Relaxed structures from a DFT study of Sc on Y's site in YOF (R-3m)

They can include metastable forms and reference structures, such as a clean host or a free molecule. Learned potentials proposed many of the starting structures, and made any amorphous part.

A periodic cell (F44O44ScY43, charge -3, atomic moments summing to 0.6 μB), relaxed in r2SCAN:
132
Lattice="-1.8981 -1.0959 12.5995 -11.3886 2.1917 -6.2998 3.7962 -10.9587 -6.2998" pbc="T T T"
O -7.582 -8.775 -10.304
O -7.584 -4.362 -8.608
O -5.876 -7.774 -8.509
Sc -7.589 -8.813 -8.194
Y -3.814 -8.662 -8.099
Y -5.626 -5.548 -8.094
F -1.874 -9.888 -6.981
F -9.468 -3.279 -6.983
F -3.804 -6.58 -6.905
F -7.588 -6.469 -6.947
F -7.577 -8.754 -5.695
F 0.027 -8.772 -5.66
F -3.777 -8.763 -5.619
F -9.508 -5.461 -5.599
F -5.664 -5.458 -5.595
F -1.891 -5.469 -5.619
F -7.587 -2.205 -5.615
F -9.495 1.082 -5.647
Y -5.667 -9.855 -4.622
Y -1.836 -9.841 -4.551
Y -7.58 -6.578 -4.62
Y -3.792 -6.567 -4.563
Y -9.478 -3.293 -4.565
Y -5.675 -3.295 -4.578
Y -7.579 -0.033 -4.575
Y 1.89 -9.839 -4.536
Y 0.011 -6.628 -4.543
O -5.693 -7.674 -4.029
O -1.932 -7.641 -4.034
O 1.959 -7.641 -4.048
O -7.58 -4.384 -4.015
O -3.776 -4.371 -4.003
O -9.497 -1.101 -4.011
O -5.664 -1.108 -4.023
O -5.683 -9.859 -2.316
O -1.932 -9.901 -2.277
O 2.062 -9.936 -2.251
O -7.577 -6.571 -2.305
O -3.78 -6.574 -2.291
O 0.025 -6.515 -2.269
O -9.474 -3.281 -2.291
O -5.684 -3.288 -2.297
O -1.885 -3.282 -2.303
O -7.57 -0.012 -2.308
O -3.773 -0.019 -2.31
O -11.37 0.062 -2.292
Y 0.05 -10.899 -1.788
Y -5.674 -7.67 -1.754
Y -1.828 -7.707 -1.761
Y 1.913 -7.711 -1.773
Y -1.876 -1.093 -1.757
Y -9.462 -7.674 -1.73
Y -7.576 -4.383 -1.735
Y -3.783 -4.39 -1.729
Y 0.021 -4.37 -1.747
Y -9.467 -1.056 -1.742
Y -5.689 -1.078 -1.744
F -7.571 -8.77 -0.706
F -3.788 -8.766 -0.694
F 0.043 -8.781 -0.654
F -9.477 -5.469 -0.704
F -5.682 -5.478 -0.698
F -1.88 -5.466 -0.696
F -7.579 -2.183 -0.697
F -3.78 -2.193 -0.706
F 0.012 -2.184 -0.71
F -9.453 1.056 -0.682
F -5.69 -7.669 0.6
F 0.022 -10.951 0.676
F -9.483 -7.683 0.654
F -1.859 -7.675 0.664
F -7.574 -4.361 0.658
F -3.778 -4.378 0.665
F 0.033 -4.371 0.664
F -9.475 -1.11 0.678
F -5.68 -1.112 0.669
F -1.872 -1.107 0.654
Y 0 -8.769 1.736
Y -1.86 -5.465 1.728
Y -9.485 -5.447 1.719
Y -11.374 -2.183 1.727
Y -7.561 -2.191 1.728
Y -3.789 -2.226 1.722
Y 0.022 -2.161 1.721
Y -7.5 -8.715 1.807
Y -3.883 -8.722 1.79
Y -5.688 -5.586 1.804
O -5.693 -9.989 2.228
O -7.68 -6.519 2.238
O -3.686 -6.521 2.24
O -3.769 -0.074 2.244
O -1.882 -9.865 2.278
O 1.923 -9.863 2.277
O 0.02 -6.572 2.295
O -9.477 -3.255 2.283
O -5.686 -3.291 2.285
O -1.863 -3.274 2.283
O -11.368 0.017 2.266
O -7.576 0.004 2.272
O 0.033 -8.761 4.006
O -1.885 -5.467 4.01
O -11.369 -2.178 3.996
O -7.586 -2.182 4.004
O -3.77 -2.186 3.994
O -3.697 -8.829 4.055
O -5.688 -5.372 4.067
Y -3.876 -6.628 4.508
Y -1.865 -9.879 4.553
Y -0.01 -6.56 4.566
Y -9.469 -3.312 4.556
Y -5.675 -3.253 4.562
Y -1.891 -3.272 4.556
Y -11.366 0.015 4.556
Y -7.591 0.003 4.562
F 0.029 -10.978 5.601
F -1.869 -7.669 5.62
F -7.593 -4.366 5.631
F -3.767 -4.362 5.624
F 0.021 -4.35 5.596
F -9.487 -1.104 5.605
F -5.662 -1.087 5.616
F -1.897 -1.12 5.61
F 0.006 -6.538 6.965
F -5.676 -3.287 6.986
F -1.869 -3.293 6.984
F -7.572 -0.018 6.966
Y -3.773 -4.391 8.014
Y -5.679 -1.079 8.012
Y -1.867 -1.079 7.986
O -1.881 -5.476 8.582
O -3.765 -2.187 8.566
O -1.874 -1.095 10.283

A periodic cell (F44O44ScY43, charge -1, atomic moments summing to 0.7 μB), relaxed in r2SCAN:
132
Lattice="-1.8981 -1.0959 12.5995 -11.3886 2.1917 -6.2998 3.7962 -10.9587 -6.2998" pbc="T T T"
O -7.593 -8.814 -10.349
O -5.671 -7.746 -8.56
O -7.591 -4.353 -8.567
Sc -7.591 -8.608 -8.22
Y -5.737 -5.53 -8.051
Y -3.797 -8.788 -8.018
F -1.89 -9.879 -6.977
F -7.591 -6.609 -6.962
F -3.799 -6.583 -6.978
F -9.486 -3.297 -6.975
F -7.592 -8.777 -5.619
F -3.773 -8.761 -5.592
F -0.003 -8.77 -5.611
F -9.491 -5.488 -5.607
F -5.697 -5.49 -5.609
F -1.903 -5.482 -5.608
F -7.594 -2.193 -5.607
F -9.481 1.089 -5.62
Y -5.704 -9.865 -4.591
Y -1.891 -9.873 -4.555
Y -7.595 -6.597 -4.574
Y -3.797 -6.584 -4.561
Y -0.005 -6.579 -4.554
Y -9.49 -3.288 -4.557
Y -5.697 -3.299 -4.567
Y -7.592 0.002 -4.563
Y 1.928 -9.857 -4.538
O -5.692 -7.676 -4.005
O -1.897 -7.676 -3.998
O 1.864 -7.662 -4.015
O -7.596 -4.389 -4.007
O -3.797 -4.39 -4.006
O -9.489 -1.094 -4.001
O -5.689 -1.106 -4.012
O -5.696 -9.866 -2.293
O -1.903 -9.869 -2.284
O 1.877 -9.94 -2.259
O -7.593 -6.584 -2.29
O -3.792 -6.582 -2.284
O 0.007 -6.589 -2.281
O -9.495 -3.282 -2.285
O -5.696 -3.298 -2.291
O -1.896 -3.298 -2.285
O -7.581 -0.014 -2.3
O -3.793 -0.007 -2.287
O -11.388 0.09 -2.279
Y -9.492 -7.676 -1.739
Y -5.694 -7.679 -1.732
Y -1.887 -7.681 -1.727
Y 1.944 -7.722 -1.749
Y -7.603 -4.386 -1.734
Y -3.795 -4.393 -1.734
Y 0.008 -4.403 -1.727
Y -9.511 -1.05 -1.727
Y -5.695 -1.106 -1.738
Y -1.889 -1.1 -1.735
F -7.592 -8.771 -0.683
F -3.795 -8.772 -0.679
F 0.004 -8.781 -0.68
F -9.492 -5.481 -0.682
F -5.692 -5.483 -0.686
F -1.896 -5.487 -0.678
F -7.593 -2.192 -0.684
F -3.797 -2.202 -0.691
F 0.003 -2.2 -0.685
F -9.421 1.057 -0.652
F -0.022 -10.954 0.706
F -9.49 -7.671 0.661
F -5.689 -7.674 0.687
F -1.897 -7.674 0.693
F -7.595 -4.392 0.684
F -3.787 -4.388 0.686
F 0 -4.394 0.69
F -9.495 -1.122 0.702
F -5.695 -1.108 0.686
F -1.906 -1.106 0.677
Y -3.802 -8.771 1.748
Y -0.003 -8.769 1.738
Y -5.686 -5.481 1.74
Y -11.384 -2.205 1.745
Y -7.598 -2.205 1.735
Y -3.795 -2.193 1.737
Y -7.622 -8.759 1.762
Y -9.489 -5.519 1.762
Y -1.896 -5.476 1.753
Y 0.001 -2.195 1.753
O -5.69 -9.868 2.296
O -1.903 -9.867 2.301
O 1.892 -9.869 2.29
O -7.555 -6.566 2.283
O -3.789 -6.577 2.3
O 0 -6.576 2.299
O -9.49 -3.303 2.299
O -5.697 -3.295 2.29
O -1.897 -3.286 2.302
O -11.387 -0.013 2.293
O -7.593 -0.01 2.287
O -3.797 -0.01 2.293
O -3.79 -8.765 4.02
O -0.002 -8.767 4.013
O -5.696 -5.493 4.013
O -1.892 -5.473 4.02
O -11.39 -2.197 4.018
O -7.589 -2.197 4.011
O -3.807 -2.212 4
Y -1.898 -9.864 4.574
Y -3.797 -6.572 4.574
Y 0 -6.569 4.574
Y -9.489 -3.289 4.572
Y -5.699 -3.308 4.566
Y -1.876 -3.242 4.577
Y -11.388 -0.002 4.566
Y -7.594 -0.003 4.559
Y -3.794 -0.029 4.578
F 0.001 -10.963 5.615
F -1.898 -7.67 5.623
F -7.595 -4.395 5.622
F -3.795 -4.383 5.624
F 0.002 -4.364 5.612
F -9.485 -1.098 5.616
F -5.704 -1.113 5.624
F -1.967 -1.138 5.65
F 0.002 -6.574 6.988
F -5.694 -3.299 6.99
F -1.891 -3.316 7.005
F -7.589 -0.003 6.987
Y -3.791 -4.388 8.041
Y -5.692 -1.102 8.04
Y -1.883 -1.098 8.009
O -1.899 -5.488 8.602
O -3.794 -2.199 8.589
O -1.894 -1.099 10.306

A periodic cell (F44O44ScY43, charge +3, atomic moments summing to 0.9 μB), relaxed in r2SCAN with forces of up to 0.44 eV/Å left:
132
Lattice="-1.8981 -1.0959 12.5995 -11.3886 2.1917 -6.2998 3.7962 -10.9587 -6.2998" pbc="T T T"
O -7.775 -8.679 -10.38
O -5.805 -7.843 -8.59
O -7.571 -4.378 -8.58
Y -3.751 -8.795 -8.031
Y -5.701 -5.521 -8.045
Sc -7.294 -8.949 -7.687
F -7.854 -6.816 -7.171
F -1.91 -9.876 -6.993
F -3.843 -6.624 -7.029
F -9.49 -3.254 -6.982
F -0.08 -8.722 -5.688
F -5.805 -5.571 -5.701
F -7.509 -8.819 -5.614
F -3.777 -8.779 -5.588
F -9.5 -5.463 -5.63
F -1.92 -5.51 -5.641
F -7.593 -2.2 -5.606
F -9.654 1.176 -5.477
Y 1.7 -9.747 -4.888
Y -3.81 -6.588 -4.584
Y -0.04 -6.529 -4.568
Y -5.709 -3.292 -4.568
Y -5.673 -9.889 -4.493
Y -1.944 -9.855 -4.532
Y -7.585 -6.583 -4.55
Y -9.471 -3.319 -4.532
Y -7.586 -0.022 -4.548
O -5.693 -7.686 -3.998
O -1.891 -7.669 -4.005
O -7.588 -4.408 -4.001
O -3.829 -4.406 -4.047
O -9.504 -1.13 -3.99
O -5.711 -1.106 -3.999
O 1.851 -7.774 -3.925
O 2.874 -10.431 -3.026
O -5.704 -9.87 -2.254
O -7.583 -6.581 -2.294
O -3.79 -6.577 -2.309
O -0.014 -6.516 -2.286
O -9.465 -3.299 -2.261
O -5.694 -3.292 -2.287
O -1.927 -3.287 -2.323
O -7.596 -0.013 -2.292
O -3.809 -0.003 -2.304
O -11.308 0.159 -2.273
O -1.943 -9.868 -2.248
Y -9.464 -7.665 -1.757
Y -1.922 -7.645 -1.757
Y -0.034 -4.337 -1.761
Y -1.92 -1.115 -1.773
Y -5.684 -7.664 -1.739
Y 1.906 -7.475 -1.682
Y -7.574 -4.396 -1.715
Y -3.806 -4.387 -1.746
Y -9.447 -1.133 -1.703
Y -5.685 -1.109 -1.722
F 0.381 -8.983 -1.019
F -7.591 -8.765 -0.662
F -3.805 -8.736 -0.664
F -9.487 -5.51 -0.663
F -5.675 -5.487 -0.675
F -1.922 -5.467 -0.677
F -3.786 -2.184 -0.671
F -0.02 -2.195 -0.668
F -7.557 -2.186 -0.642
F -9.413 1.048 -0.604
F -1.729 -7.742 0.577
F -0.026 -10.958 0.675
F -9.522 -7.715 0.699
F -5.702 -7.663 0.699
F -7.591 -4.417 0.719
F 0.007 -4.39 0.682
F -3.786 -4.349 0.717
F -9.489 -1.115 0.712
F -1.897 -1.051 0.694
F -5.627 -1.057 0.758
Y -3.769 -8.773 1.706
Y -7.464 -8.72 1.697
Y -9.481 -5.484 1.741
Y -5.667 -5.468 1.731
Y -1.879 -5.493 1.725
Y 0.022 -2.334 1.707
Y -11.379 -2.185 1.737
Y -3.788 -2.198 1.745
Y 0.03 -8.775 1.755
Y -7.59 -2.204 1.759
O -3.75 -6.593 2.248
O -5.674 -9.852 2.284
O -1.895 -9.858 2.266
O 1.924 -9.874 2.272
O -7.587 -6.615 2.306
O 0.009 -6.577 2.305
O -9.491 -3.305 2.302
O -5.686 -3.289 2.307
O -1.86 -3.28 2.303
O -11.399 0.005 2.311
O -7.59 -0.016 2.326
O -3.719 0.096 2.397
O -3.798 -8.767 3.989
O 0.016 -8.771 3.985
O -5.698 -5.522 3.994
O -1.891 -5.455 4.003
O -11.4 -2.187 4.003
O -7.61 -2.195 4.042
O -3.794 -2.227 4.02
Y -1.923 -9.848 4.495
Y -3.779 -6.58 4.55
Y 0.006 -6.581 4.571
Y -9.488 -3.262 4.579
Y -5.719 -3.345 4.575
Y -1.881 -3.281 4.562
Y -3.957 -0.114 4.635
Y -11.417 0.002 4.563
Y -7.631 -0.006 4.606
F -1.826 -0.761 5.445
F -0.037 -10.939 5.516
F -1.882 -7.659 5.592
F -7.586 -4.433 5.611
F -3.791 -4.395 5.605
F 0.007 -4.361 5.596
F -5.717 -1.132 5.614
F -9.576 -1.07 5.675
F -1.894 -3.158 6.894
F 0.004 -6.624 7.027
F -5.713 -3.29 6.98
F -7.599 -0.016 6.987
Y -3.832 -4.383 7.997
Y -5.715 -1.114 8.043
Y -1.912 -1.097 8.046
O -1.919 -5.441 8.543
O -3.803 -2.198 8.57
O -1.916 -1.095 10.308

A periodic cell (F44O44ScY43, charge -2), relaxed in r2SCAN:
132
Lattice="-1.8981 -1.0959 12.5995 -11.3886 2.1917 -6.2998 3.7962 -10.9587 -6.2998" pbc="T T T"
O -7.51 -8.725 -10.371
O -5.752 -7.713 -8.582
O -7.579 -4.37 -8.608
Sc -7.82 -8.906 -8.282
Y -3.855 -8.773 -8.027
Y -5.724 -5.541 -8.031
F -1.907 -9.87 -6.987
F -3.805 -6.585 -6.985
F -9.467 -3.273 -6.982
F -7.584 -6.457 -6.924
F -7.575 -8.76 -5.626
F -0.007 -8.755 -5.628
F -3.781 -8.732 -5.596
F -9.515 -5.465 -5.593
F -5.65 -5.474 -5.586
F -1.897 -5.49 -5.609
F -7.582 -2.189 -5.613
F -9.467 1.089 -5.629
Y -5.705 -9.857 -4.596
Y -1.918 -9.85 -4.564
Y -7.588 -6.593 -4.598
Y -3.787 -6.57 -4.553
Y 0.02 -6.593 -4.554
Y -9.496 -3.276 -4.561
Y -5.687 -3.294 -4.563
Y -7.604 -0.008 -4.564
Y 1.901 -9.96 -4.511
O -5.688 -7.67 -4.001
O -1.888 -7.657 -3.994
O 1.901 -7.677 -4.008
O -7.585 -4.389 -4.018
O -3.777 -4.378 -3.996
O -9.487 -1.099 -4.011
O -5.681 -1.102 -4.015
O -5.69 -9.864 -2.29
O -1.895 -9.866 -2.287
O -7.593 -6.582 -2.294
O -3.791 -6.579 -2.281
O 0.006 -6.564 -2.279
O -9.483 -3.301 -2.293
O -5.689 -3.295 -2.292
O -1.886 -3.287 -2.293
O -7.564 -0.01 -2.305
O -3.789 -0.003 -2.297
O 1.963 -9.772 -2.235
O -11.272 -0.001 -2.238
Y -9.494 -7.67 -1.724
Y -5.693 -7.677 -1.735
Y -1.878 -7.692 -1.731
Y 1.924 -7.655 -1.725
Y -7.593 -4.395 -1.746
Y -3.786 -4.383 -1.721
Y 0.008 -4.38 -1.726
Y -9.459 -1.093 -1.729
Y -5.681 -1.097 -1.731
Y -1.888 -1.094 -1.748
F -7.584 -8.766 -0.691
F -3.795 -8.772 -0.68
F 0.008 -8.768 -0.684
F -9.491 -5.477 -0.694
F -5.699 -5.484 -0.693
F -1.898 -5.487 -0.686
F -7.575 -2.207 -0.687
F -3.79 -2.199 -0.695
F 0.008 -2.192 -0.691
F -9.382 1.032 -0.629
F -1.9 -1.103 0.61
F 0.011 -10.962 0.685
F -9.485 -7.661 0.668
F -5.679 -7.668 0.678
F -1.899 -7.693 0.685
F -7.594 -4.395 0.675
F -3.808 -4.399 0.676
F 0.013 -4.402 0.669
F -9.488 -1.133 0.7
F -5.7 -1.106 0.676
Y 0.006 -8.776 1.728
Y -9.496 -5.499 1.732
Y -5.692 -5.472 1.746
Y -1.897 -5.508 1.739
Y -11.381 -2.191 1.719
Y -7.577 -2.198 1.732
Y -7.574 -8.761 1.754
Y -3.801 -8.777 1.753
Y -3.717 -2.15 1.792
Y -0.076 -2.15 1.787
O -1.894 -3.39 2.245
O -3.878 0.049 2.249
O -5.689 -9.868 2.3
O -1.898 -9.868 2.294
O 1.901 -9.863 2.295
O -7.591 -6.577 2.293
O -3.804 -6.589 2.293
O 0.003 -6.587 2.295
O -9.489 -3.296 2.284
O -5.697 -3.298 2.289
O -11.381 -0.002 2.293
O -7.604 -0.004 2.283
O -3.801 -8.773 4.021
O -0.004 -8.77 4.009
O -5.702 -5.504 4.016
O -1.902 -5.482 4.013
O -11.381 -2.191 4.002
O -7.595 -2.193 4.004
O -3.878 -2.246 4.054
Y -1.88 -3.175 4.502
Y -3.684 -0.05 4.505
Y -1.903 -9.866 4.577
Y -3.792 -6.567 4.569
Y -0.011 -6.558 4.561
Y -9.482 -3.29 4.553
Y -5.713 -3.315 4.568
Y -11.379 -0.002 4.575
Y -7.571 0.002 4.558
F 0.001 -10.964 5.608
F -1.894 -7.669 5.618
F -7.607 -4.4 5.627
F -3.795 -4.4 5.631
F 0.007 -4.386 5.611
F -9.477 -1.103 5.608
F -5.705 -1.098 5.629
F -1.858 -1.079 5.666
F 0.003 -6.577 6.981
F -5.694 -3.3 6.992
F -1.888 -3.281 6.982
F -7.598 0.002 6.99
Y -3.778 -4.384 8.021
Y -5.686 -1.095 8.018
Y -1.871 -1.086 8.021
O -1.889 -5.481 8.588
O -3.785 -2.19 8.58
O -1.886 -1.094 10.306

A periodic cell (F44O44ScY43, charge -4), relaxed in r2SCAN:
132
Lattice="-1.8981 -1.0959 12.5995 -11.3886 2.1917 -6.2998 3.7962 -10.9587 -6.2998" pbc="T T T"
O -7.529 -8.717 -10.348
O -5.772 -7.696 -8.559
O -7.606 -4.357 -8.616
Sc -7.848 -8.902 -8.245
Y -3.869 -8.764 -8.012
Y -5.755 -5.521 -8.013
F -1.913 -9.866 -6.994
F -3.813 -6.562 -7
F -9.483 -3.248 -6.983
F -7.607 -6.395 -6.904
F -7.593 -8.74 -5.82
F -3.762 -8.712 -5.62
F -0.032 -8.734 -5.626
F -1.898 -5.471 -5.627
F -9.568 -5.418 -5.608
F -5.642 -5.429 -5.609
F -7.605 -2.178 -5.618
F -9.484 1.104 -5.625
Y -1.952 -9.841 -4.566
Y -3.772 -6.533 -4.559
Y -9.501 -3.276 -4.557
Y -5.715 -3.295 -4.571
Y -7.626 0.004 -4.584
Y 1.887 -9.948 -4.511
Y -5.82 -9.783 -4.548
Y -7.607 -6.693 -4.543
Y 0.003 -6.585 -4.543
O -5.597 -7.59 -4.075
O 1.88 -7.671 -3.998
O -1.889 -7.649 -3.993
O -7.605 -4.367 -4.027
O -3.791 -4.345 -4.003
O -9.502 -1.084 -4.009
O -5.704 -1.09 -4.03
O -5.604 -9.91 -2.253
O -1.9 -9.848 -2.291
O -3.801 -6.561 -2.287
O -7.61 -6.455 -2.251
O -0.012 -6.548 -2.271
O -9.511 -3.28 -2.291
O -5.693 -3.274 -2.302
O -1.903 -3.29 -2.292
O -7.58 0.004 -2.316
O -3.821 0.014 -2.304
O 1.948 -9.756 -2.218
O -11.291 0.005 -2.228
Y -9.419 -7.714 -1.803
Y -5.806 -7.718 -1.819
Y -7.607 -4.354 -1.753
Y -1.934 -1.1 -1.754
Y -1.918 -7.673 -1.731
Y 1.905 -7.637 -1.702
Y -3.809 -4.39 -1.728
Y 0.001 -4.348 -1.727
Y -9.475 -1.078 -1.718
Y -5.697 -1.082 -1.749
F -3.799 -8.756 -0.67
F -0.026 -8.746 -0.691
F -9.519 -5.454 -0.683
F -5.7 -5.458 -0.682
F -1.911 -5.469 -0.674
F -7.576 -2.18 -0.691
F -3.821 -2.196 -0.682
F -0.017 -2.198 -0.669
F -7.601 -8.753 -0.609
F -9.379 1.032 -0.628
F -1.923 -1.096 0.621
F -0.046 -10.944 0.661
F -9.509 -7.654 0.676
F -5.702 -7.655 0.684
F -1.934 -7.659 0.684
F -7.608 -4.38 0.675
F -3.814 -4.384 0.685
F -0.002 -4.397 0.678
F -9.491 -1.154 0.675
F -5.705 -1.095 0.669
Y -3.833 -8.765 1.74
Y -0.048 -8.745 1.726
Y -9.516 -5.499 1.72
Y -5.713 -5.463 1.726
Y -1.918 -5.49 1.744
Y -11.404 -2.216 1.71
Y -7.601 -2.169 1.724
Y -7.598 -8.75 1.767
Y -3.729 -2.132 1.8
Y -0.084 -2.137 1.782
O 1.777 -9.785 2.225
O -1.905 -3.378 2.25
O -11.399 -0.111 2.213
O -3.898 0.066 2.246
O -5.713 -9.857 2.305
O -1.941 -9.858 2.289
O -7.613 -6.564 2.298
O -3.826 -6.575 2.296
O -0.023 -6.553 2.302
O -9.498 -3.3 2.271
O -5.71 -3.287 2.28
O -7.613 0.005 2.269
O -3.819 -8.758 4.02
O -0.031 -8.755 4.01
O -5.728 -5.493 4.005
O -1.927 -5.473 4.017
O -11.401 -2.184 3.995
O -7.617 -2.194 3.99
O -3.908 -2.241 4.052
Y -9.518 -3.262 4.54
Y -1.902 -3.162 4.518
Y -7.565 0.001 4.55
Y -3.698 -0.039 4.515
Y -11.398 0.121 4.489
Y -1.901 -9.851 4.573
Y -3.814 -6.556 4.564
Y -0.023 -6.568 4.56
Y -5.743 -3.311 4.555
F -0.041 -10.952 5.626
F -1.922 -7.659 5.618
F -7.636 -4.373 5.611
F -3.84 -4.395 5.616
F -0.014 -4.395 5.602
F -9.488 -1.11 5.612
F -5.726 -1.107 5.623
F -1.909 -1.088 5.674
F -0.028 -6.596 6.976
F -5.722 -3.291 6.972
F -1.927 -3.306 6.954
F -7.617 0.014 6.988
Y -3.79 -4.351 8.019
Y -5.69 -1.087 8.011
Y -1.792 -1.013 8.074
O -1.92 -5.482 8.587
O -3.817 -2.185 8.569
O -2.01 -1.144 10.351

A periodic cell (F22O22ScY21, charge -4), relaxed in r2SCAN with forces of up to 0.18 eV/Å left:
66
Lattice="7.5924 -6.5752 0 -7.5924 -2.1917 6.2998 -1.8981 -7.6711 -6.2998" pbc="T T T"
F 0.009 -8.733 -5.633
Y 1.91 -9.797 -4.59
Y 3.863 -13.118 -4.525
Y -1.903 -9.989 -4.496
O 0.096 -10.884 -4.067
O 3.703 -10.935 -4.057
O -1.924 -7.782 -4.093
O 1.906 -7.628 -4.012
O -5.723 -9.887 -2.306
O 1.924 -9.878 -2.321
O 0.099 -13.181 -2.224
O 5.692 -9.759 -2.209
O -1.88 -9.593 -2.222
O -3.837 -6.685 -2.235
O 0.049 -6.72 -2.236
Sc -1.904 -7.418 -1.997
Y -3.657 -10.956 -1.797
Y -0.108 -10.952 -1.795
Y 3.875 -11.044 -1.788
Y -0.111 -4.489 -1.806
Y -5.685 -7.731 -1.704
Y 1.92 -7.737 -1.726
Y 5.717 -7.62 -1.705
F -5.713 -12.036 -0.674
F 1.941 -12.035 -0.679
F -7.6 -8.769 -0.663
F 3.775 -8.783 -0.672
F 1.847 -5.484 -0.715
F 0.005 -2.18 -0.652
F -1.904 -12.022 -0.597
F 0.15 -8.865 -0.603
F -3.896 -8.849 -0.621
F -1.898 -5.546 -0.629
F -1.889 -14.222 0.598
F -0.017 -4.399 0.599
F -3.769 -10.982 0.704
F -0.012 -11.026 0.701
F -1.903 -7.722 0.67
F -5.696 -7.647 0.688
F 1.931 -7.612 0.688
F 5.645 -7.648 0.656
F -3.765 -4.389 0.672
F 3.762 -4.405 0.652
Y -3.77 -8.762 1.706
Y -0.041 -8.821 1.698
Y 3.754 -8.706 1.729
Y -5.643 -5.465 1.712
Y -1.891 -12.183 1.83
Y -7.698 -8.733 1.782
Y -1.804 -5.422 1.814
Y 1.812 -5.41 1.813
O -0.001 -6.699 2.234
O -2.012 -3.209 2.241
O -1.909 -9.888 2.312
O 1.885 -9.858 2.268
O -3.785 -6.583 2.297
O -7.475 -6.544 2.258
O 3.796 -6.545 2.312
O -3.787 -8.768 4.024
O 0.007 -8.755 4.012
O -5.711 -5.464 4.003
O -2.019 -5.514 4.074
Y -0.006 -6.427 4.483
Y -3.858 -6.583 4.586
Y -5.711 -3.286 4.574
F -1.892 -7.649 5.637

A periodic cell (F44O44ScY43, charge -4), relaxed in r2SCAN:
132
Lattice="-1.8981 -1.0959 12.5995 -11.3886 2.1917 -6.2998 3.7962 -10.9587 -6.2998" pbc="T T T"
O -7.592 -8.903 -10.394
O -5.645 -7.822 -8.545
O -7.586 -4.318 -8.538
Sc -7.592 -8.564 -8.295
Y -5.792 -5.599 -8.118
Y -3.789 -8.842 -8.031
F -1.889 -9.908 -6.979
F -3.82 -6.622 -6.979
F -9.494 -3.308 -6.975
F -7.578 -6.665 -6.945
F -9.456 1.083 -5.659
F -7.586 -8.829 -5.634
F -3.751 -8.774 -5.585
F -0.021 -8.805 -5.628
F -9.473 -5.532 -5.64
F -5.7 -5.516 -5.625
F -1.925 -5.508 -5.611
F -7.572 -2.211 -5.624
Y -1.879 -9.89 -4.559
Y -7.602 -6.605 -4.59
Y -3.805 -6.609 -4.575
Y -0.016 -6.596 -4.579
Y -5.721 -3.328 -4.583
Y -7.564 0.013 -4.577
Y 1.995 -9.861 -4.511
Y -9.582 -3.254 -4.5
O 1.798 -7.656 -4.06
O -9.38 -1.05 -4.073
O -5.693 -7.709 -4.022
O -1.902 -7.697 -3.999
O -7.594 -4.42 -4.021
O -3.799 -4.415 -4.014
O -5.671 -1.133 -4.023
O -5.696 -9.893 -2.303
O -1.912 -9.893 -2.29
O -7.587 -6.624 -2.307
O -3.794 -6.611 -2.299
O 0.005 -6.612 -2.287
O -5.684 -3.319 -2.301
O -1.9 -3.317 -2.292
O -7.562 -0.038 -2.324
O -3.79 -0.027 -2.287
O 1.85 -10.007 -2.235
O -9.386 -3.347 -2.235
O -11.385 0.232 -2.219
Y 2.002 -7.783 -1.792
Y -9.507 -7.68 -1.761
Y -9.612 -1.115 -1.807
Y -5.696 -7.712 -1.74
Y -1.87 -7.699 -1.722
Y -7.582 -4.426 -1.734
Y -3.789 -4.417 -1.735
Y 0.01 -4.441 -1.732
Y -5.714 -1.127 -1.749
Y -1.888 -1.118 -1.716
F -7.589 -8.784 -0.705
F -3.797 -8.802 -0.704
F -0.001 -8.818 -0.696
F -9.482 -5.524 -0.686
F -5.675 -5.518 -0.701
F -1.903 -5.512 -0.692
F -7.564 -2.203 -0.675
F -3.815 -2.223 -0.71
F -0.004 -2.219 -0.697
F -9.342 0.983 -0.61
F -9.49 -7.705 0.596
F -5.667 -7.702 0.646
F -0.012 -4.414 0.608
F -1.937 -1.106 0.64
F -0.045 -10.989 0.704
F -1.907 -7.712 0.667
F -7.582 -4.409 0.665
F -3.792 -4.403 0.657
F -9.5 -1.17 0.723
F -5.701 -1.108 0.676
Y -3.804 -8.77 1.743
Y -0.002 -8.817 1.719
Y -5.649 -5.498 1.728
Y -7.615 -2.246 1.718
Y -3.822 -2.182 1.728
Y -9.507 1.058 1.682
Y -7.683 -8.768 1.777
Y -9.489 -5.626 1.785
Y -1.797 -5.434 1.828
Y 0 -2.327 1.806
Y -11.374 -2.249 1.753
O 0.001 -6.715 2.238
O -7.484 -6.564 2.224
O -2.006 -3.236 2.241
O -5.684 -9.868 2.284
O -1.916 -9.893 2.295
O 1.907 -9.91 2.266
O -3.779 -6.602 2.29
O -9.489 -3.338 2.306
O -5.711 -3.313 2.273
O -11.387 -0.038 2.298
O -7.595 -0.031 2.277
O -3.801 -0.01 2.297
O -3.788 -8.804 4.019
O -0.002 -8.795 3.998
O -5.706 -5.51 4.002
O -11.393 -2.214 4.024
O -7.586 -2.213 4.002
O -3.828 -2.238 3.989
O -2.004 -5.541 4.083
Y 0.004 -6.471 4.507
Y -1.777 -3.305 4.505
Y -7.591 -0.029 4.544
Y -1.883 -9.868 4.572
Y -3.836 -6.612 4.566
Y -9.486 -3.307 4.583
Y -5.689 -3.341 4.554
Y -3.799 -0.083 4.573
Y -11.4 -0.017 4.581
F 0.002 -10.974 5.603
F -1.909 -7.71 5.629
F -7.574 -4.409 5.626
F -3.828 -4.402 5.646
F -9.467 -1.107 5.598
F -5.714 -1.141 5.627
F 0.003 -4.374 5.702
F -2.028 -1.2 5.689
F -0.005 -6.584 6.977
F -1.892 -3.358 7.027
F -5.694 -3.313 6.999
F -7.569 -0.011 6.965
Y -3.792 -4.403 8.024
Y -5.691 -1.121 8.046
Y -1.876 -1.138 7.988
O -1.908 -5.513 8.601
O -3.794 -2.222 8.592
O -1.898 -1.123 10.302
